| formula | symmetry | case | functional | remark | result | observed |
|---|---|---|---|---|---|---|
| Al2CO | R3m | (11-20) surface, 9.7 Å film | GGA-PBE | - | conduction band minimum below the vacuum level 4.74 eV | - |
| PdPtTe4 | C2/m | - | LAK | - | DOS within ~0.4 eV of E_F 0.402 states/eV per atom | - |
| Cs2FN | Imm2 | - | PET-MAD-S 1.6 (machine-learned potential) | without LO-TO splitting | maximum zone-center phonon frequency (no LO-TO splitting) 240 1/cm | - |
| wolframite-type scandium tantalate | - | (001) surface plane, film thickness 10.1 Å | GGA-PBEsol | - | ionization potential 6.54 eV | - |
| hafnium pentatelluride (HfTe5) | Cmcm | - | PBE+D3(BJ) | - | unit-cell edge length a 3.952 Å; length of lattice vector b 14.26 Å; lattice parameter c 13.51 Å; volumetric mass density 7.123 g/cm^3; average nearest-neighbor distance 2.886 Å; average spacing between neighboring layers 7.128 Å | a = 3.964, b = 14.443, c = 13.684 Å (10 K, powder diffraction, on the paper's own axes), density 6.858 g/cm³ (X-ray lattice constants) |
| vanadium pentoxide (V2O5) | - | thin (010)-oriented layer, approximately 12 Å thick, with S on the outermost O sites | GGA-PBE | - | conduction band minimum below the vacuum level 5.58 eV | - |
| Fe7Nb6 | R-3m | - | optB86b-vdW | doubtful: it includes the strain energy of another functional's geometry | E_form -0.14 eV atom⁻¹ | - |
| beta-NaFeO2-type zinc germanium nitride | - | (010) surface plane, film thickness 9.7 Å | GGA-PBE | - | ionization potential 5.97 eV | - |